| Crystal | Symmetry | Functional | Computed width of the largest electronic gap close to EF [eV] | Computed E_LUMO − E_HOMO [eV] | measured |
|---|---|---|---|---|---|
| GeHgSe₄Sr | Ama2, no. 40 | DFT-r2SCAN | 1.537 | 1.537 | band gap 2.42 eV (powder) |